Simulation summary

Na2ScBiSe2S2 (P2/m), +0.5% (001) biaxial strain / v2-sregTM (remark: doubtful) / average electron effective mass: 0.82 mₑ
GeC (P3m1), at 6 GPa / HISS / average electron effective mass: 0.46 mₑ
CFN (Imm2) / HSE03 / average electron effective mass: 0.77 mₑ
BaZnGe2O6 (R-3) / PBEsol / average electron effective mass: 0.37 mₑ
Pb2SnSeTe2 (Immm) / r2SCAN / average electron effective mass: 0.14 mₑ
wurtzite CdS (P63mc), -2% biaxial strain in the (10-10) plane / rSCAN / average electron effective mass: 0.15 mₑ; vs expt.: unstrained CdS (wurtzite, P63mc): electron mass 0.208 m_e
C10H22MnN4O16P4 (P-1), at 2.5 GPa / SOGGA (remark: doubtful) / average electron effective mass: 6.26 mₑ
chalcopyrite CuAlS2 (I-42d) / PBEsol+D3(BJ) / average electron effective mass: 0.42 mₑ; vs expt.: electron mass 0.12 m_e (single crystal, exciton reflectivity analysis)
Ga2Se2S (R3m) / TASK (remark: doubtful: the cells may differ in a second way, such as a distortion that only some of them made, so their differences needn't come from the stated change) / average electron effective mass: 0.36 mₑ
LaYO3 (Imma), +2% biaxial strain in the (100) plane, other dimensions held / PBEsol / average electron effective mass: 0.66 mₑ
C2H8FN4O4P (Cc) / HSE06+D3 / average electron effective mass: 3.20 mₑ
NaPb2GaO4 (I-42m) / PBEsol / average electron effective mass: 0.57 mₑ
B2S2O9 (C2), +0.5% (001) biaxial strain / r2SCAN+rVV10 / average electron effective mass: 0.61 mₑ
Al5B2P2As5 (R3m), +3% (0001) biaxial strain / r2SCAN / average electron effective mass: 0.27 mₑ
COS (R3m), -1% (10-10) biaxial strain / rev-vdW-DF2 (remark: doubtful) / average electron effective mass: 1.80 mₑ
C8H8OSe2 (P-1) / BEEF-vdW (remark: doubtful) / average electron effective mass: 6.30 mₑ
ZnSe (P42/mnm), -0.75% (100) biaxial strain / r2SCAN / average electron effective mass: 0.14 mₑ; vs expt.: unstrained ZnSe (F-43m): electron mass 0.13 m_e
BaSr3O3 (Imm2), -0.5% (001) biaxial strain / r2SCAN (remark: doubtful) / average electron effective mass: 0.34 mₑ
LaClAt2 (R3m), +2% biaxial strain in the (0001) plane / N12-SX / average electron effective mass: 0.74 mₑ
CH3Cl3Sn (Pnma), at 2 GPa / vdW-DF-cx / average electron effective mass: 0.73 mₑ
Ba2Bi2O5 (P21/c), under uniaxial strain of +0.75% in the [010] direction / r2SCAN / average electron effective mass: 0.57 mₑ
Ga2SiGeO6 (P31m), at 9 GPa / r2SCAN / average electron effective mass: 0.37 mₑ
ZnHgSSe (P3m1) / PBEsol (remark: doubtful: the gap is so narrow that the bands may be inverted) / average electron effective mass: 0.04 mₑ
C12H4F4Cl2Se2 (P-1), uniaxially strained by -1.5% along [010], zero transverse strain / r2SCAN+D3(BJ) (remark: doubtful) / average electron effective mass: 4.36 mₑ
Mg3CdO4 (Cmmm) / r2SCAN+rVV10 / average electron effective mass: 0.31 mₑ
Cs4RbCuSb2 (R-3m), +2% uniaxial strain along [1-100], other dimensions held / HSE06 / average electron effective mass: 0.20 mₑ
LaMoN3 (P21/m), -2% (001) biaxial strain / GAM / average electron effective mass: 1.07 mₑ
CsMg4PAs2 (P4/mmm) / PBEsol / average electron effective mass: 0.33 mₑ
Rb2PbTe2 (Ibam), +0.75% biaxial strain in the (001) plane / PBEsol / average electron effective mass: 0.91 mₑ
Ba2PBr (R-3m) / EV93 / average electron effective mass: 0.56 mₑ
C12H14Cl2N2O8 (P-1) / r2SCAN+D3(BJ) (remark: doubtful) / average electron effective mass: 2.22 mₑ
InSbSe (Cm) / rev-vdW-DF2 / average electron effective mass: 0.26 mₑ